Calculated properties

1. SrMgAu5 in #119: PET-MAD-S 1.6 (machine-learned potential) elastic tensor component C44 20.33 GPa, polycrystalline Poisson's ratio ν (Hill average) 0.362, polycrystalline P-wave velocity 3.070 km/s, aggregate shear-wave velocity V_S 1.430 km/s, elastic Debye temperature θ_D 175.7 K
2. Mn2GeSe4 in I-42m: r2SCAN (remark: doubtful: it relaxed to a cell whose proportions differ from the given one's by over 8%) cell volume per atom 26.4 Å³/atom [measured: Mn2GeSe4 (Pnma): volume = 23.35 Å³/atom (diffraction)]
3. IrSi2 in I4/mcm: PET-OMat-S (machine-learned potential) cell volume per atom 14.5 Å³/atom
4. Cd4SSe3 in Cm: r2SCAN unit-cell parameter a 15.85 Å, cell length b 4.296 Å, unit-cell edge length c 7.437 Å, crystallographic density D_x 5.335 g/cc, mean nearest-neighbor separation 2.603 Å, β (conventional cell) 118.0 °
5. Ti4Al3 in I4/mmm, on the lattice of V4Al3: vdW-DF-cx density of electronic states g(E) within roughly 0.2 eV on either side of the Fermi level 1.302 states/eV per atom
6. ZrTiSi2 in #38: r2SCAN+SOC enthalpy of formation -0.85 eV per atom
7. NaSnGaF6 in #149: DD-RSH-CAM calculated band gap 7.18 eV
8. La3Sb2Se in #164: r2SCAN cell volume per atom 33.0 Å³/atom